[DFT (r2SCAN)] MnCoGa (I4mm): DOS within ~0.2 eV of EF = 0.177 states/eV per atom, average vF = 9.299 10⁵ m/s, spin polarisation in the vicinity of the Fermi level = 91.34 %, Hill-averaged shear modulus GH = 72.42 GPa, Hill-averaged Young's modulus = 188.2 GPa, second-order elastic constant C11 = 211.4 GPa
[DFT (r2SCAN)] Al2Ag2La (I4/mmm): DOS within ~0.2 eV of EF = 0.558 states/eV per atom, ħω_p (directional average) = 5.332 eV, in-plane Drude plasma frequency = 4.968 eV, Drude plasma frequency for light polarized along c = 5.996 eV, mean ρ0 × λ over crystal directions = 12.30 10⁻¹⁶ Ω m², basal-plane ρλ = 14.13 10⁻¹⁶ Ω m²
[r2SCAN+SOC] MoRh6Ga (P4/mmm): DOS within ~0.2 eV of EF = 0.606 states/eV per atom
[DFT-LDA] CdTiMg2 (P4/mmm) (remark: not the ground state): DOS within ~0.2 eV of EF = 0.937 states/eV per atom, average vF = 3.046 10⁵ m/s, maximum atom-resolved spin moment = 0.000 μ_B
[DFT (r2SCAN)] GaZnAu (P-62m): DOS within ~0.2 eV of EF = 0.285 states/eV per atom
[DFT (PBEsol)] GdTeSe2O (P4/nmm), constrained to the LaTeSe2O lattice: DOS within ~0.2 eV of EF = 0.158 states/eV per atom, spin polarisation in the vicinity of the Fermi level = -1.79 %, maximum atom-resolved spin moment = 6.794 μ_B
[BEEF-vdW] VPSe (Immm): DOS within ~0.2 eV of EF = 0.792 states/eV per atom, spin polarisation in the vicinity of the Fermi level = 23.63 %, maximum atom-resolved spin moment = 0.378 μ_B
[DFT (r2SCAN)] ordered PtGe0.5Si0.5 (Fm-3m): DOS within ~0.2 eV of EF = 0.348 states/eV per atom, average vF = 9.593 10⁵ m/s
[BEEF-vdW] δ′-niobium mononitride (P6_3/mmc): DOS within ~0.2 eV of EF = 0.209 states/eV per atom, average vF = 4.288 10⁵ m/s, ħω_p (directional average) = 3.123 eV, in-plane Drude plasma frequency = 2.934 eV, Drude plasma frequency for light polarized along c = 3.471 eV, mean ρ0 × λ over crystal directions = 23.49 10⁻¹⁶ Ω m²; vs experimental value: NbN (Fm-3m): plasma energy 10.6 eV (film, ellipsometry), plasma energy 8.89 eV (film, Drude-Lorentz fit to a published dielectric function)
[DFT (PBEsol)] TiPtAl (P63/mmc): DOS within ~0.2 eV of EF = 0.698 states/eV per atom
[AM05+SOC] VCu (Pm-3m): DOS within ~0.2 eV of EF = 1.072 states/eV per atom
[SG4] Cu3PTe4 (P-43m): DOS within ~0.2 eV of EF = 0.397 states/eV per atom
[DFT (r2SCAN)] Al2Ni3Ti (P4/mmm): DOS within ~0.2 eV of EF = 0.742 states/eV per atom
[DFT (r2SCAN)] InZnAgMn (P4mm), uniaxially strained by -0.75% along [110]: DOS within ~0.2 eV of EF = 0.377 states/eV per atom, average vF = 6.017 10⁵ m/s, maximum atom-resolved spin moment = 3.765 μ_B, strain energy = 0.262 meV/atom, uniaxial stress σ (positive in tension) = -0.785 GPa
[DFT (PBEsol)] niobium monoxide (Pm-3m), at 5 GPa: DOS within ~0.2 eV of EF = 0.371 states/eV per atom, ħω_p (directional average) = 5.688 eV, mean ρ0 × λ over crystal directions = 9.844 10⁻¹⁶ Ω m²
[r2SCAN+rVV10] Ta3HfCN3 (Pm-3m), constrained to the HfZr3CN3 lattice: DOS within ~0.2 eV of EF = 0.446 states/eV per atom